Calculated properties

We ran vdW-DF-cx on lawsonite (CaAl$_{2}$Si$_{2}$O$_{7}$(OH)$_{2}$·H$_{2}$O) (#63) and found that its a-axis length is 5.835 Å, its lattice constant b is 8.836 Å and its unit-cell edge length c is 13.166 Å. Measurements on it find a = 5.854, b = 8.797, c = 13.139 Å (diffraction, on the paper's own axes).

When perovskite sodium manganese trifluoride is calculated with HSEsol, the a-axis length is 5.704 Å, the lattice constant b is 7.915 Å and the unit-cell edge length c is 5.474 Å. When NaMnF3 (Pnma) is measured, a = 5.747, b = 8.004, c = 5.548 Å (diffraction, on the paper's own axes).

We ran HSE on natisite-type TiLi$_{2}$GeO$_{5}$ and found that its a-axis length is 6.591 Å and its unit-cell edge length c is 4.456 Å. In the lab, it shows a = 6.611, c = 4.437 Å (X-ray powder diffraction).

When MnSO4 (Cmcm) is calculated with LAK, the a-axis length is 5.287 Å, the lattice constant b is 8.087 Å and the unit-cell edge length c is 6.836 Å. Measurements on it find a = 5.267, b = 8.046, c = 6.848 Å (diffraction, on the paper's own axes).

We ran HSEsol on hcp Tm (P63/mmc) and found that its a-axis length is 3.510 Å and its unit-cell edge length c is 5.629 Å. Experimentally, it has a = 3.538, c = 5.555 Å.

We ran revPBE+D3 on rock-salt strontium sulfide (#225) and found that its a-axis length is 5.975 Å. As measured, it has a = 6.02 Å (298 K).

When TaPt3 (P21/m) is calculated with optB86b-vdW, the a-axis length is 4.900 Å, the lattice constant b is 5.570 Å, the unit-cell edge length c is 9.336 Å and the lattice parameter β is 100.62 degrees.

When D022 Ni$_{3}$V is calculated with optB88-vdW, the a-axis length is 3.522 Å and the unit-cell edge length c is 7.198 Å. In experiments on it, a = 3.542, c = 7.173 Å (D022).

When wolframite-type magnesium tungstate is calculated with r2SCAN0, the a-axis length is 4.659 Å, the lattice constant b is 5.645 Å, the unit-cell edge length c is 4.892 Å and the lattice parameter β is 90.56 degrees. Experiment gives MgWO4 (P2/c) a = 4.686, b = 5.674, c = 4.927 Å (powder XRD, on the paper's own axes).

We ran r2SCAN0 on Sr(N3)2 (Fddd) and found that its a-axis length is 6.077 Å, its lattice constant b is 11.537 Å and its unit-cell edge length c is 11.797 Å. Measurements on it find a = 6.12, b = 11.546, c = 11.826 Å (single crystal, single-crystal X-ray diffraction, on the paper's own axes).

We ran r2SCAN+D3 on orthorhombic Ag$_{2}$GeS$_{3}$ (#36) and found that its a-axis length is 11.685 Å, its lattice constant b is 7.013 Å and its unit-cell edge length c is 6.417 Å. In experiments on Ag2GeS3 (Cmc21), a = 11.79, b = 7.075, c = 6.342 Å (powder XRD refinement, on the paper's own axes).

When C54 TiSi2 (Fddd) is calculated with optB88-vdW, the a-axis length is 4.830 Å, the lattice constant b is 8.339 Å and the unit-cell edge length c is 8.558 Å. In the lab, TiSi2 (Fddd) shows a = 4.8, b = 8.268, c = 8.552 Å (diffraction, on the paper's own axes).